Al₄Cu₂NiPt (Pmmm)
functional: PBE
volume: 13.4 Å³ per atom

BaSrTi2O6 (Fm-3m), +0.5% biaxial strain in the (110) plane
functional: PBE
volume: 12.8 Å³ per atom

NiAs-type niobium monosulfide (P6₃/mmc)
functional: PBEsol
volume: 15.1 Å³ per atom
experimental value: volume 15.42 Å³/atom (diffraction)

SnCsBrI₂ perovskite (P4/mmm), -1.5% biaxial strain in the (001) plane
functional: rev-vdW-DF2
volume: 45.2 Å³ per atom

Pb₂Si₄CGe₅ (P3m1)
functional: PBE
volume: 22.5 Å³ per atom

tantalum nitride (TaN) (P6₃/mmc)
functional: WC
volume: 10.5 Å³ per atom
experimental value: volume 9.89 Å³/atom (diffraction)

AlYSc₂O₆ (P6̄m2)
functional: PBEsol
volume: 12.1 Å³ per atom

ordered Ba₀.₅Sr₀.₅ZrO₃ (Fm3̄m), -0.8% biaxial strain in the (111) plane
functional: rigid-ion Morse (force field)
volume: 14.5 Å³ per atom